Simulation summary

Fe3Al2Si3O12 (space group #230); BEEF-vdW (remark: in its own antiferromagnetic order); net spin moment: 0.0 Bohr magnetons per atom
lawrencite (FeCl2) (space group R-3m); revPBE+D3 (remark: D3 may have made this false; in its own antiferromagnetic order); net spin moment: 0.0 Bohr magnetons per atom; vs measured: saturation moment per atom = 1.467 μB (single crystal, in a saturating field, 4.2 K, saturation magnetisation above the metamagnetic transition)
monazite CePO4; r²SCAN+rVV10; net spin moment: 0.2 Bohr magnetons per atom
Y5Pb3 (space group #193); LAK; net spin moment: 0.0 Bohr magnetons per atom
rhombohedral TiF3 (space group R-3c); revPBE+D3; net spin moment: 0.2 Bohr magnetons per atom
Pt2B (space group #194); AM05; net spin moment: 0.0 Bohr magnetons per atom
UAs2 (space group #129); LAK (remark: in its own antiferromagnetic order); net spin moment: 0.0 Bohr magnetons per atom
body-centered cubic Mo; SCAN; net spin moment: 0.0 Bohr magnetons per atom
A15 Nb3Ir; revPBE+D3; net spin moment: 0.0 Bohr magnetons per atom
kagome Fe3Sn2; r²SCAN0; net spin moment: 1.7 Bohr magnetons per atom; vs measured: net moment = 1.26 μB/atom (roughly, at 5 K, by magnetometry, on a single crystal)
CuAl2-type Fe2B; HSE06+D3; net spin moment: 1.7 Bohr magnetons per atom; vs measured: net moment = 1.27 μB/atom (at a low temperature, by magnetometry, on a single crystal)
UAl3 (space group Pm-3m); PBE+D3 (remark: in its own antiferromagnetic order); net spin moment: 0.0 Bohr magnetons per atom